First-principles data

formula; space group; case; functional; result; measured
SiGe; P3m1; at 1 GPa; PBE0; computed minimum direct band gap 2.226 eV; -
2H-SiC; -; -; HSE06@PBE; computed E_gap 3.20 eV; band gap 3.33 eV (2H)
calcite-type GaBO₃; R3̄c, rhombohedral; uniaxial strain ∥ [11̄00]: -1.5%; LDA; average electron effective mass 0.63 m0; -
β′-TiNi₂Al; -; -; r²SCAN; atomic volume 12.5 A^3/atom; -
cubic LaAlO3; Pm-3m; -2% biaxial strain in the (111) plane; PW91; computed E_gap 3.58 eV; unstrained LaAlO3 (amorphous): band gap 5.6 eV
CsRbBr8; Pc; -; LDA; atomic volume 32.3 A^3/atom; -
monoclinic Na₂CO₃; -; (100)-plane biaxial strain: +3.6%, cell clamped out of plane; PBE; "E(ε) − E(0) 8.840 meV atom⁻¹; average of the two in-plane principal stresses (tension taken as positive) 3.304 GPa"; -
ordered SrHf₀.₅Zr₀.₅O₃; Fm3̄m, cubic; -; r²SCAN; formation enthalpy -3.66 eV atom⁻¹; -
Sb2Te3; -; sheet; PBE; computed minimum direct band gap 0.917 eV; -
Cd₂ZnSe₃; P3m1, trigonal; (112̄0) plane strained biaxially by +1.5%; PBE; computed minimum direct band gap 0.525 eV; unstrained Cd2ZnSe3 (alloy, P63mc): band gap 1.99 eV (295 K, photoluminescence)
AlGaO₃; R3c, rhombohedral; -; PBEsol; "elastic stiffness c33 393.2 GPa; elastic stiffness c44 109.2 GPa"; -
Ag₆SbAsO₈; P23, cubic; -; r²SCAN; atomic volume 15.0 A^3/atom; -